First-principles data

PdNiP (space group P4/nmm)
functional: HSE06
calculated VBM–CBM gap: 0.0 eV

In₃PdRh₂Y₃ (space group #189), (10-10) face, t_film = 12.9 Å
functional: WC
calculated VBM–CBM gap: 0.0 eV

Sc₅GeSe₂S₃ (space group #12)
functional: r2SCAN
calculated VBM–CBM gap: 0.0 eV

MnFe4Al3 (space group P4/mmm), (110) surface, 4.0 Å film
functional: HSE06
calculated VBM–CBM gap: 0.0 eV

Sn₂Au (space group #15), (001) face, t_film = 4.3 Å
functional: HSE06
calculated VBM–CBM gap: 0.0 eV
observed: bulk Sn2Au (Pbca): band gap 0 eV (a metal, no gap)

AlW (space group #129), (101) face, t_film = 11.3 Å
functional: PBEsol
calculated VBM–CBM gap: 0.0 eV

Pd3Au8 (space group C2/m), (001) surface, 9.9 Å film
functional: r2SCAN+D3(BJ)
calculated VBM–CBM gap: 0.0 eV

LiPoO2Br (space group P21/m), (010) surface, 8.2 Å film
functional: HSEsol
calculated VBM–CBM gap: 3.8 eV

Cs4RhO4 (space group I4/m), (100) surface, 12.9 Å film
functional: HSE06
remark: not the ground state
calculated VBM–CBM gap: 1.8 eV

MnK₂I₅ (space group #107), (100) face, t_film = 4.2 Å
functional: HSE06
calculated VBM–CBM gap: 0.9 eV

Bi₂NiAu (space group #164)
functional: HSEsol+SOC
calculated VBM–CBM gap: 0.0 eV

Ag₈Pt (space group #139), (001) face, t_film = 8.0 Å
functional: HISS
calculated VBM–CBM gap: 0.0 eV

elemental manganese (space group #194), (0001) face, t_film = 5.9 Å
functional: HSE06
calculated VBM–CBM gap: 0.0 eV
observed: bulk Mn (P4132): band gap 0 eV (a metal, no gap)

Ga₃AlAg₈ (space group #8)
functional: r2SCAN
calculated VBM–CBM gap: 0.0 eV

AuV₄AsN₂ (space group #187), (11-20) face, t_film = 7.5 Å
functional: r2SCAN
calculated VBM–CBM gap: 0.0 eV

Ti₈Si (space group #139), (100) face, t_film = 12.9 Å
functional: PBEsol
calculated VBM–CBM gap: 0.0 eV

V₂Ti₂CN₃ (space group #166)
functional: PBEsol+DMFT
calculated VBM–CBM gap: 0.0 eV

1T-palladium diselenide (space group #164)
functional: HSEsol
calculated VBM–CBM gap: 0.0 eV
observed: PdSe2 (orthorhombic, Pbca): band gap 0.4 eV (polycrystal, thermal gap, p-type)

Ag3TaSSe3 (space group R3m)
functional: HSE06
calculated VBM–CBM gap: 2.5 eV

LuSeH (space group #187)
functional: SCAN+rVV10
calculated VBM–CBM gap: 1.8 eV

TiPt3 (space group I4/mmm)
functional: HSE06
calculated VBM–CBM gap: 0.0 eV

Ag₃Hf (space group #129), (100) face, t_film = 8.0 Å
functional: HSE06
calculated VBM–CBM gap: 0.0 eV

AlInSeS (space group #62)
functional: HSE12
calculated VBM–CBM gap: 1.1 eV

Nb3WMo6 (space group P21/m)
functional: HSE12s
calculated VBM–CBM gap: 0.0 eV